Computed values

## BaNbAs2 [P63/mmc]
PBEsol results
atomic volume: 23.6 Å^3/atom

## CeSeF [P63/mmc]
PBEsol results
remark: doubtful
electronic DOS in a window of about ±0.2 eV centered on the Fermi energy: 3.732 states/eV per atom

## PbMoF6 [R-3]
PET-OMat-S (machine-learned potential) results
atomic volume: 20.5 Å^3/atom

## GaS [R-3m], +1% biaxial strain in the (10-10) plane
HSE06+D3 results
c: 23.95 Å
density: 3.775 g/cm3
mean NN distance: 2.326 Å
minimum first-shell distance around Ga: 2.326 Å
maximum first-shell Ga–neighbour separation r_max: 2.452 Å
out-of-plane strain ε⊥ for the (10-10) orientation: -0.590 %
measured: unstrained GaS (3-layer polytype, R-3m): a = 3.605, c = 23.45 Å (powder X-ray diffraction); unstrained GaS (hexagonal, P63/mmc): density = 3.75 g/cm³

## Hf4PtSe6Te4 [P3m1]
OFR2 results
remark: doubtful: it includes the strain energy of another functional's geometry
formation energy: -1.07 eV atom⁻¹

## LaZnP [P63/mmc]
PBEsol results
atomic volume: 20.2 Å^3/atom

## TiTa2NiSi4 [Pmm2], at a pressure of 3 GPa
r2SCAN results
remark: doubtful: it relaxed to a cell whose proportions differ from the given one's by over 8%
electronic DOS in a window of about ±0.2 eV centered on the Fermi energy: 0.427 states/eV per atom

## Na3Ag3Bi2 [R-3m]
MACE-MPA-0 (machine-learned potential) results
Voigt–Reuss–Hill shear modulus: 11.32 GPa
isotropic Young's modulus in the Voigt–Reuss–Hill (VRH) scheme: 29.57 GPa
elastic stiffness constant C11: 42.30 GPa
elastic stiffness constant C12: 15.72 GPa
elastic stiffness constant C13: 15.82 GPa
elastic stiffness constant C33: 49.71 GPa